Calculated properties

At the GGA-PBEsol level, BaThCuZnSi2 (P3m1) shows a net magnetization of 0.00 μB per atom.
According to r²SCAN, double perovskite Ba2MgUO6 has a net magnetization of 0.00 μB per atom.
At the r²SCAN level, Cu16Ta3Nb12WO48 (C2) (remark: the magnetic order is undecided) shows a net magnetization of 0.01 μB per atom.
At the r²SCAN level, MgZn3S4 (P-43m, No. 215) shows a net magnetization of 0.00 μB per atom.
At the r²SCAN level, Fe2AlB2 (P4/mbm, No. 127) shows a net magnetization of 0.60 μB per atom. Experimentally, Fe2AlB2 (orthorhombic Fe2AlB2 type, Cmmm) has a saturation moment per atom of 0.5 μB (powder, SQUID magnetometry).
At the r²SCAN+rVV10 level, Na2SbAsO6 (R3) shows a net magnetization of 0.00 μB per atom.
According to r²SCAN, Ca2Ag5 (Ibam, No. 72) has a net magnetization of 0.00 μB per atom.
According to r²SCAN+rVV10, HfW3Cl10 (R-3, No. 148) has a net magnetization of 0.00 μB per atom.
At the r²SCAN+rVV10 level, CaPtSc6I12 (R-3, No. 148) shows a net magnetization of 0.00 μB per atom.
At the r²SCAN level, LiCuO2 (Pnma) shows a net magnetization of 0.00 μB per atom.
At the PBE0 level, Li2BeO2 (I-42d, No. 122) shows a net magnetization of 0.00 μB per atom.
According to r²SCAN, potassium calcium niobate (KCa2Nb3O10) (P21, No. 4) has a net magnetization of 0.00 μB per atom.
According to r²SCAN, ScRhO3 (Ibca, No. 73) has a net magnetization of 0.00 μB per atom.
At the r²SCAN level, Mg3Pt6HgGa2 (I4/mmm, No. 139) shows a net magnetization of 0.00 μB per atom.
According to r²SCAN+rVV10, Ag2CdGeTe4 (I-4) has a net magnetization of 0.00 μB per atom.
According to r²SCAN, NbCoGa5 (P4/mmm, No. 123) has a net magnetization of 0.00 μB per atom.
According to r²SCAN, Hf3TaSi4As4 (P4mm, No. 99) has a net magnetization of 0.00 μB per atom.
At the r²SCAN+rVV10 level, TaHS2 (P-62c, No. 190) shows a net magnetization of 0.00 μB per atom.
At the r²SCAN+rVV10 level, TlCaSn2N2 (P-3m1, No. 164) shows a net magnetization of 0.00 μB per atom.
At the r²SCAN+D4 level, HfCl2 (P63/mmc) shows a net magnetization of 0.00 μB per atom.
At the r²SCAN+rVV10 level, Pd3Pb3Bi4 (I-43d, No. 220) shows a net magnetization of 0.00 μB per atom.
At the r²SCAN+rVV10 level, CsLiCN2 (P4/nmm, No. 129) shows a net magnetization of 0.00 μB per atom.
At the r²SCAN level, Ru2Al2Si (I4mm) shows a net magnetization of 0.00 μB per atom.
At the r²SCAN level, Fe2TaN3 (Cmc21, No. 36) shows a net magnetization of 0.00 μB per atom.
At the r²SCAN level, WMoC (P31m, No. 157) shows a net magnetization of 0.00 μB per atom.
According to r²SCAN, NaRhS2 (R-3m, No. 166) has a net magnetization of 0.00 μB per atom.
According to r²SCAN+rVV10, InGaAs2 (Pna21, No. 33) has a net magnetization of 0.00 μB per atom.
At the r²SCAN level, RePd2 (P-3m1) shows a net magnetization of 0.00 μB per atom.
According to r²SCAN, Re5CN (P-6m2, No. 187) has a net magnetization of 0.00 μB per atom.
At the r²SCAN level, Ta4NbRe5 (R-3m, No. 166) shows a net magnetization of 0.00 μB per atom.
At the r²SCAN level, NaScSe2 (R-3m, No. 166) shows a net magnetization of 0.00 μB per atom.
At the r²SCAN level, Sr3CoN3 (P63/m, No. 176) (remark: the magnetic order is undecided) shows a net magnetization of 0.00 μB per atom.